Al2CO in P-6m2, (11-20) surface, 3.5 Å film / r2SCAN+rVV10 / E_vac − E_VBM 5.7 eV
Ba3ZrTiSnO9 in Amm2 / rigid-ion Morse (force field) / Hill-averaged shear modulus G_H 94.43 GPa / Hill-averaged Young's modulus 237.8 GPa / highest Gamma-point phonon wavenumber of the calculated cell 872.4 cm⁻¹
Pb3C2Ge(11-20) surface in P3m1, film 3.9 angstroms in thickness / r2SCAN meta-GGA / density of states N(E) averaged over approximately E_F ± 0.2 eV 0.245 states/eV per atom
PbGe3 in Cmcm / DFT (PBEsol) / calculated band gap E_g 0.0 eV
Cd2SSe in P4/nmm / DFT-LDA / density of states N(E) averaged over approximately E_F ± 0.4 eV 0.251 states/eV per atom
ordered Hf0.5Zr0.5O2 in P-4m2, neutral Hf vacancy, simulation box of 24 atoms / DFT-LDA / net spin magnetization integrated over the cell 4.002 Bohr magnetons / max. atomic spin moment m_s 0.528 Bohr magnetons
vacancy-ordered double perovskite Cs2WCl6 in Fm-3m / DFT (PBE) (remark: doubtful) / density of states N(E) averaged over approximately E_F ± 0.4 eV 0.794 states/eV per atom
ferroelectric NaNO2(110) surface, film 12.1 angstroms in thickness / r2SCAN meta-GGA / electron affinity (EA) 3.2 eV
KTaO3 in P4/mmm, neutral Ta vacancy, biaxially strained by -1% in the (001) plane, cell of 30 atoms / DFT (PBEsol) / net spin magnetization integrated over the cell 5 Bohr magnetons / max. atomic spin moment m_s 0.614 Bohr magnetons
ZnSe, (10-10)-oriented slab, ~14 Å thick, outermost Se replaced by Te / HSE06@PBE / electron affinity (EA) 3.5 eV
TaNb2Se6 in C2/m, nanosheet, thickness 1 layer / vdW-DF-cx (remark: doubtful: it includes the strain energy of another functional's geometry) / heat of formation -0.7 eV/atom
In3Al6CN8 in P1, far configuration / DFT (PBE) / calculated max. energy gap near E_F 0.995 eV / calculated occupied-unoccupied gap 0.040 eV
Zr2SnSiO8 in I-4m2, (100) surface, 3.4 Å film / DFT (PBE) / nearest-neighbor distance averaged over all atoms 1.854 angstrom / slab thickness between the outermost nuclei 2.777 angstrom / shortest interatomic distance d_min 1.621 angstrom
Hf2ZrCN2(110) surface in I4mm, film 9.1 angstroms in thickness / SevenNet-0 (machine-learned potential) / γ_surf 1.3 J m⁻²
rock-salt NaF in Fm-3m / DFT (PBEsol) / mean atomic volume 12 Å³/atom [experimental value: volume 12.44 Å³/atom (303 K, diffraction)]
Ga3AlAs4 in Cm, (010) surface, 10.2 Å film / PBE+D3(BJ) (remark: doubtful: it includes the strain energy of another functional's geometry) / γ_surf 0.7 J m⁻²
B20 CoSi(001) surface, film 6.6 angstroms in thickness / RPBE / work function 4.4 eV [experimental value: CoSi (P213): work function 4.87 eV (polycrystal)]
Ge3H, nanosheet / DFT-LDA / work function 4.5 eV
TiVSi4(001) surface in P2/c, film 8.7 angstroms in thickness / DFT-LDA / density of states N(E) averaged over approximately E_F ± 0.2 eV 0.591 states/eV per atom
Cs2NaFeF6(110) surface in Fm-3m, film 12.3 angstroms in thickness / DFT (PBEsol) / γ_surf 0.4 J m⁻²
In2Al3Sb5 in Imm2 / DFT (PBEsol) / heat of formation -0.1 eV/atom
MnP-type CrP / r2SCAN meta-GGA / density of states N(E) averaged over approximately E_F ± 0.4 eV 0.795 states/eV per atom
K2Na2H4SeS3 in Cm / r2SCAN meta-GGA / nearest-neighbor distance averaged over S atoms 1.345 angstrom / nearest-neighbor distance averaged over Se atoms 1.468 angstrom
chalcopyrite-type ZnGeP2, neutral P vacancy, 32-atom supercell, referenced to the pure elements / DFT-LDA (remark: doubtful: it includes the strain energy of another functional's geometry) / defect formation enthalpy ΔH_f 2.3 eV
TiSiC2 in R3m, N replacing C (next to 1 Si and 3 Ti), 6.25% N-doped / revTPSS / calculated max. energy gap near E_F 1.169 eV / calculated occupied-unoccupied gap 0.000 eV
zinc-blende GeC in F-43m / HSE06 hybrid DFT / calculated band gap E_g 2.4 eV
LiC6 in P6/mmm / SevenNet-l3i5 (machine-learned potential) / mean atomic volume 9 Å³/atom
GaAl2N3 in Cm, neutral N vacancy (site 2 of 6), 36-atom supercell, referenced to the pure elements / DFT-LDA (remark: doubtful: it includes the strain energy of another functional's geometry) / defect formation enthalpy ΔH_f 7.1 eV
Pt(110) surface, film 12.6 angstroms in thickness / DFT (PBE) / calculated band gap E_g 0.0 eV [experimental value: bulk Pt (Fm-3m): band gap 0 eV (a metal, no gap)]
ordered Mg0.25Cd0.25Zn0.5O in Amm2 / DFT-LDA / mean atomic volume 13 Å³/atom
ordered Sc0.5Ga0.5N in P2/m / PET-MAD-S 1.6 (machine-learned potential) / mean atomic volume 10 Å³/atom
SnS2(001) surface in Fd-3m, film 10.5 angstroms in thickness / r2SCAN meta-GGA / γ_surf 0.4 J m⁻²